First-principles data

| Crystal | Symmetry | Case | Method | Remark | Volume [Å³ per atom] | measured |
|---|---|---|---|---|---|---|
| Al6P3As2Sb | C2 | - | MACE-MPA-0 (machine-learned potential) | - | 22.8 | - |
| zinc-blende scandium mononitride | F-43m | - | DFT (PBEsol) | - | 14.2 | ScN (Fm-3m): volume = 11.39 Å³/atom (diffraction) |
| Li3Fe3NbO8 | R-3m | +1.5% uniaxial strain along [0001] | PET-OMat-S (machine-learned potential) | - | 10.8 | - |
| GaAlAs2 | P3m1 | - | DFT-LDA | - | 22.3 | - |
| Li2Nb3S6Te | Amm2 | - | PET-OMAD-S (machine-learned potential) | - | 19.2 | - |
| Zn3S2Se | P3m1 | - | DFT (PBEsol) | - | 20.2 | - |
| PdNi3SiGe3 | Pm | - | MACE-MPA-0 (machine-learned potential) | - | 14.0 | - |
| CsMnMo2O8 | P-1 | - | PBE+U | - | 20.1 | - |
| WMo3S8 | Imm2 | +1.6% biaxial strain in the (010) plane | PBE+D3(BJ) | - | 17.8 | - |
| RuSi2 | Fm-3m | - | DFT (PBE) | - | 15.2 | - |
| Ga2AlAs3 | Imm2 | -1% biaxial strain in the (001) plane | PBEsol+D3(BJ) | - | 22.2 | - |
| SrHfO3 | P4/mbm | - | PET-MAD-S 1.6+D3(BJ) (machine-learned potential) | - | 13.6 | - |
| gallium(III) arsenide | P6_3/mmc | - | PET-OMat-S (machine-learned potential) | - | 19.7 | GaAs (F-43m): volume = 22.59 Å³/atom (diffraction) |
| zinc-blende indium(III) nitride | - | -3% biaxial strain in the (001) plane | GFN1-xTB (tight binding) | - | 16.9 | unstrained InN (P63mc): volume = 15.39 Å³/atom (diffraction) |
| anatase (titania) | - | +0.75% biaxial strain in the (001) plane | DFT (PBEsol) | - | 11.4 | unstrained TiO2 (I41/amd): volume = 12.01 Å³/atom (diffraction) |
| HfZr2TiN4 | Pmm2 | -3% biaxial strain in the (001) plane | r2SCAN meta-GGA | - | 10.9 | - |
| Ca3ScCrO6 | R-3c | - | PBE+U | - | 12.4 | - |
| CsCl-type MnZn | - | -1.6% biaxial strain in the (001) plane | DFT (PBE) | - | 13.8 | unstrained MnZn (Pm-3m): volume = 14.47 Å³/atom (diffraction) |
| Pb3Ti2SnO9 | Pm | +1% biaxial strain in the (001) plane | DFT (PBEsol) | - | 13.1 | - |
| Ga2Al3As3Sb2 | R3m | +1% biaxial strain in the (11-20) plane | SevenNet-l3i5 (machine-learned potential) | - | 26.7 | - |
| BaPS3 | P2_1/c | - | DFT (PBEsol) | - | 25.0 | volume = 25.44 Å³/atom (diffraction) |
| Zr2SSe3 | P3m1 | - | GFN1-xTB (tight binding) | doubtful: it relaxed to a cell whose proportions differ from the given one's by over 8% | 23.7 | - |
| YSc3AlN5 | Cm | +0.5% biaxial strain in the (010) plane | PET-OMat-S+D3(BJ) (machine-learned potential) | - | 11.5 | - |
| SnCdZn4O6 | R3 | - | DFT-LDA | - | 12.7 | - |
| w-BN | P63mc | - | SevenNet-l3i5 (machine-learned potential) | - | 6.0 | BN (F-43m): volume = 5.91 Å³/atom (diffraction) |
| Zn2Sn3O8 | C2/m | - | DFT (PBEsol) | - | 12.4 | - |
| CrTi6C4Al | P-6m2 | +0.5% biaxial strain in the (0001) plane | DFT (PBE) | - | 12.6 | - |
| rock-salt potassium iodide | - | at 3 GPa | DFT (PBEsol) | - | 36.5 | KI (Fm-3m) at ambient pressure: volume = 44.09 Å³/atom (diffraction) |
| NbMoRuCo | Pmmm | -2.4% biaxial strain in the (001) plane | DFT (PBE) | - | 14.2 | - |
| MgZnO2 | Imma | - | MACE-MPA-0 (machine-learned potential) | - | 9.9 | - |
| MoSiC2 | Ima2 | - | DFT (PBE) | - | 11.8 | - |
| diamond-cubic Ge | Fd-3m | - | rSCAN | - | 23.0 | volume = 22.64 Å³/atom (298 K, diffraction) |